monoclinic Ba2CaWO6 (space group C2/m, #12) by PET-OMAD-S+D3(BJ) (machine-learned potential) -> volume 14 Å³/atom; vs experiment: Ba2CaWO6 (I4/m): volume = 14.81 Å³/atom (diffraction)
trigonal In2GaSe2S (space group P3m1, #156), under 0.5 GPa pressure by HSE06+D3 -> volume 27 Å³/atom
cubic TiTcPdAl (space group F-43m, #216) by MS2 -> volume 14 Å³/atom
monoclinic Pb3S2Te (space group C2/m, #12), C2/m-type ordering by r2SCAN meta-GGA -> volume 29 Å³/atom
tetragonal InGeTe2 (space group P4/mmm, #123) by DFT (PBEsol) -> volume 27 Å³/atom
zinc-blende SiGe, -1% axial strain in the [001] direction by rSCAN -> volume 21 Å³/atom
rhombohedral CrB2 (space group R-3m, #166) by rMS-RPBEl -> volume 8 Å³/atom; vs experiment: CrB2 (P6/mmm): volume = 7.82 Å³/atom (diffraction)
trigonal NbW2MoS8 (space group P3m1, #156), -2.4% axial strain in the [1-100] direction by r²SCAN+rVV10 -> volume 18 Å³/atom
monoclinic PbBi2Te2Se2 (space group P2/m, #10), +1.5% axial strain in the [100] direction by r²SCAN+rVV10 -> volume 32 Å³/atom
orthorhombic CsRbCd2SbAs (space group Imm2, #44) by r2SCAN meta-GGA -> volume 34 Å³/atom
tetragonal Ni7AlGe2 (space group I4/mmm, #139) by DFT (PBEsol) -> volume 12 Å³/atom
tetragonal Bi4Ti3O12, under 7.5 GPa pressure by PET-MAD-S 1.6 (machine-learned potential) -> volume 12 Å³/atom; vs experiment: Bi4Ti3O12 (Fmmm) at ambient pressure: volume = 12.97 Å³/atom (diffraction)
Ti4RuCo4Ni (space group P4/mmm), +0.75% biaxial strain in the (001) plane by r2SCAN meta-GGA -> volume 13 Å³/atom
rhombohedral CaGe2P2 (space group R-3m, #166), (0001) plane strained biaxially by +1.6% by DFT (PBEsol) -> volume 20 Å³/atom
orthorhombic Nb6AgHg3 (space group Amm2, #38) by HSE06 hybrid DFT -> volume 19 Å³/atom
monoclinic Ba2Hg2PBiO (space group Cm, #8) by DFT (PBEsol) (remark: doubtful: the cells may differ in a second way, such as a distortion that only some of them made, so their differences needn't come from the stated change) -> volume 29 Å³/atom